## MgSc2N (P63/mmc), (11-20) surface, 4.8 Å film
DFT-PBEsol results
work function: 3.2 eV

## Ta2Nb3Te4 (Cm)
HSE12s results
average volume per atom: 21 A^3/atom

## TiGeO₄ (#47), N atom occupying an O lattice site (next to 3 Ge), 12.5% N doping
v2-sregTM results
theoretical maximum bandgap in the neighbourhood of the Fermi energy: 1.319 eV
theoretical energy separation between the highest filled and lowest empty states: 1.319 eV

## Ba₂ZrTiO₆ (#225)
HISS results
theoretical maximum bandgap in the neighbourhood of the Fermi energy: 4.669 eV
theoretical energy separation between the highest filled and lowest empty states: 4.669 eV
expt.: Ba2ZrTiO6 (alloy, Pm-3m): band gap 3.3 eV (diffuse reflectance)

## Y3Sc5N8 (Cm), S substituting for N (site 4 of 8), 1 in 16
DFT-r2SCAN results
substitutional energy: 0.7 eV

## FrICl₂ (#166)
DFT-r2SCAN results
theoretical maximum bandgap in the neighbourhood of the Fermi energy: 2.558 eV
theoretical energy separation between the highest filled and lowest empty states: 2.558 eV

## Lu3AlO6 (R-3), neutral Lu interstitial, 40-atom cell
DFT-r2SCAN results
maximum host-atom displacement: 1.113 Å

## Sc4Nb6Ge5As (Cm), close pair
DFT-HSE06 results
remark: doubtful: it includes the strain energy of another functional's geometry
pair binding energy (negative = bound): -0.172 eV

## TaTi₂SiC₄ (#156), B atom occupying a C lattice site (next to 3 Si and 1 Ta), 1 out of 16
DFT-r2SCAN results
cell length a: 3.321 Å
unit-cell parameter c: 10.74 Å
mean distance between the dopant and its 4 nearest neighbours: 2.076 Å
lattice volume change on a per-atom basis: 0.993 %

## rubidium hexachlorotellurate (Rb₂TeCl₆) (#87)
DFT (LDA) results
remark: doubtful
reciprocal of the direction-averaged inverse hole effective mass: 1.955 m_0

## Ga₃Al₂N₂As₃ (#8), neutral Ga monovacancy (site 3 of 3), periodic cell with 40 atoms
DFT-HSE06 results
theoretical maximum bandgap in the neighbourhood of the Fermi energy: 0.377 eV
theoretical energy separation between the highest filled and lowest empty states: 0.000 eV

## TiNbFe₄ (#216)
DFT-r2SCAN results
remark: doubtful
DOS within ~0.4 eV of EF: 0.925 states/eV per atom
spin polarization ratio near the Fermi energy: 2.93 %
largest on-site spin moment: 2.468 μB

## (101̄0) V₃Cr₃Ge₂ surface (#155), film thickness 7.5 Å
DFT-PBEsol results
work function: 4.3 eV

## KCr₃O₈ (#2), neutral Cr monovacancy (6-fold site), periodic cell with 36 atoms
PBEsol+DMFT results
highest long-lived on-site d-electron moment in the paramagnetic (PM) phase: 1.474 μB
maximum equal-time d-shell moment: 2.071 μB

## Mg₂GePbP₄ (#82)
DFT-r2SCAN results
theoretical bandgap: 1.2 eV

## BaPb₄Se₅ (#71)
DFT-PBEsol results
bulk modulus B: 50 GPa

## (010) YScO₄ surface (#8), film thickness 3.5 Å
DFT-HSE06 results
theoretical bandgap: 4.2 eV

## Mn₂Fe₃Al₄, slab model of the (101̄0) surface, about 14 Å thick, orientation given in the ordered crystal's axes, with indium in place of the outermost aluminum
optB88-vdW results
net magnetic moment μ: 1.0 μB per atom

## K₂Mg₂AsBi (#99), Cu atom occupying a Mg lattice site, 1 out of 8
DFT-r2SCAN results
remark: doubtful
total magnetization of the cell: 0.332 μB
largest on-site spin moment: 0.037 μB

## L12 FePd₃ (#221), Be atom occupying a Pd lattice site, 1 out of 24
DFT-PBEsol results
substitutional energy: -0.3 eV

## (101̄0) KRhSe₂ surface (#164), film thickness 13.2 Å
DFT-HSE06 results
theoretical smallest valence-to-conduction band gap at the same k-point: 1.457 eV

## Zn8STe7 (R3m), neutral Te vacancy (site 6 of 7), 48-atom cell, from the pure elements
r²SCAN+D3(BJ)-ATM results
remark: doubtful: it includes the strain energy of another functional's geometry
E_f: 3.5 eV

## TaSn₃S₄Se₄ (#6), As atom occupying a Se lattice site (site 1 of 3), 1 out of 8
optB88-vdW results
DOS within ~0.4 eV of EF: 0.184 states/eV per atom

## TiO2(B) (C2/m)
AM05 results
theoretical bandgap: 2.8 eV
expt.: band gap 3.0 eV (TiO2 (B), n-type)